When ordered Cd₀.₈₇₅Zn₀.₁₂₅Te in P3m1, trigonal is calculated with PET-MAD-S 1.6 (machine-learned potential), the mean atomic volume is 34.4 Å³ per atom.

When CdFr₂Te₂ in Ibam, orthorhombic is calculated with PBEsol, the mean atomic volume is 45.7 Å³ per atom.

We ran PET-MAD-S 1.6 (machine-learned potential) on PbGe₃Si in Imm2, orthorhombic (+3% uniaxial strain along [010]) and found that its mean atomic volume is 26.1 Å³ per atom.

We ran AM05 on Zr₃La in P4/mmm, tetragonal and found that its mean atomic volume is 24.6 Å³ per atom.

When zinc-blende cadmium selenide in F-43m, cubic (+1.5% biaxial strain in the (111) plane) is calculated with r2SCAN, the mean atomic volume is 29.4 Å³ per atom. Experiment gives unstrained CdSe (P63mc) a volume of 28.05 Å³/atom (diffraction).

When HgGeF₆ in R-3, rhombohedral is calculated with HSE06, the mean atomic volume is 14.7 Å³ per atom.

We ran PBEsol on ordered ZnS₀.₂Se₀.₈ in I-4m2, tetragonal and found that its mean atomic volume is 21.7 Å³ per atom.

When In₂Sc₂Y₃N₇ in I4/mmm, tetragonal is calculated with r²SCAN+D3(BJ), the mean atomic volume is 13.1 Å³ per atom.

We ran r2SCAN on delafossite ScCuO2 in R-3m (-1.6% uniaxial strain along [1-100]) and found that its mean atomic volume is 12.6 Å³ per atom. Measurements on unstrained ScCuO2 (R-3m) find a volume of 12.75 Å³/atom (diffraction).

When GaHgSSe in R3m, rhombohedral is calculated with vdW-DF2, the mean atomic volume is 28.5 Å³ per atom.

When ordered Sr₀.₇₅Ca₀.₂₅O in Pm-3m, cubic is calculated with PET-OMat-S (machine-learned potential), the mean atomic volume is 16.8 Å³ per atom.

When ordered CoSn₀.₂₅Ge₁.₇₅ in P-43m, cubic is calculated with r2SCAN, the mean atomic volume is 15.3 Å³ per atom.